crystal	symmetry	system	expt.	method	atomic volume [Å³ per atom]
HgPbSe2	Pmc21	-	-	PBEsol	32.2
LaY₃TeSe₃At₄	No. 8	-	-	PET-MAD-S 1.6+D3(BJ) (machine-learned potential)	36.8
WTiC₂	No. 157	-	-	PBEsol	11.0
TiFeNiSi2	I-4m2	-	-	MACE-MPA-0 (machine-learned potential)	13.2
Hf₂ZrRh₆Ga₃	No. 71	-	-	PBEsol	15.1
TaIr₃Al₂	No. 123	-	-	r²SCAN	14.2
Ta2V3Fe	R-3m	-	-	MS-PBEl	14.3
NbRh	No. 65	-	NbRh (P4/mmm): volume = 15.38 Å³/atom (diffraction)	PET-MAD-S 1.6 (machine-learned potential)	15.8
Zr₃Sb₂	No. 166	-	-	PBEsol	24.0
TaNiSi	No. 216	at 15 GPa	-	PBEsol	13.8
Al₃P₂As	No. 44	+0.8% biaxial strain in the (001) plane	-	LDA	21.0
Sn5Ge2Si3	Imm2	-	-	PBEsol	27.4